compound & symmetry & case & functional & remark & result & expt. \\
\hline
KAuIn$_2$S$_4$ & P-3m1, #164 & - & hybrid DFT (HSE06) & - & calculated band gap 2.43 eV & - \\
IrP$_3$O$_9$ & Cc, #9 & - & hybrid DFT (HSE06) & - & calculated band gap 4.30 eV & - \\
Li$_2$Ba$_2$SrCaSi$_2$N$_6$ & C2/c, #15 & - & DFT (r2SCAN) & - & formation energy -1.10 eV per atom & - \\
Ga$_9$Ge$_2$SiBiAs$_5$ & C2, #5 & (100) facet & RPBE & - & adsorption energy of O by RPBE 0.40 eV; adsorption energy of CO by RPBE -0.07 eV; adsorption energy of O less that of CO by RPBE 0.47 eV & - \\
Sr$_2$ZrMoO$_6$ & P2$_1$/c, #14 & (100) facet, on: cation & DFT (r2SCAN) & with the H2O split & adsorption energy of H2O on a metal or metalloid ion -2.05 eV; adsorption energy of CO on a metal or metalloid ion less that of H2O 0.66 eV & - \\
ScNiB$_3$ & R-3m, #166 & - & DFT (r2SCAN) & - & magnetic moment 0.00 μB per atom & - \\
Zn$_2$SnSiN$_4$ & Pmn2$_1$, #31 & - & hybrid DFT (HSE06) & - & calculated least direct gap 2.59 eV; density 5.90 g/cm³; energy above competing phases 34 meV/atom & - \\
WB$_4$ (tungsten tetraboride) & R-3m, #166 & - & r2SCAN+rVV10 & - & bulk modulus 307 GPa & WB4 (hexagonal hP10, P63/mmc): bulk modulus = 262.5 GPa (single crystal, 295 K, single-crystal X-ray diffraction under pressure to 54 GPa) \\
AcNbO4 & I41/a & (114) surface & r2SCAN+rVV10 & - & surface energy 1.11 J/m² & - \\
Tl2Sc4O7 & C2/m & (001) surface & r2SCAN+rVV10 & - & surface energy 0.45 J/m² & - \\
BeScTa2N4 & P2/m & no spin & DFT (r2SCAN) & - & formation energy -1.47 eV per atom & - \\
PbSnI6 & P-3m1 & interstitial H & the study of a defect (r2SCAN+rVV10, against HSE06's band edges, with one trapped carrier's self-interaction removed) & - & defect's formation energy in mid-gap, under the growth that favours it 1.49 eV & - \\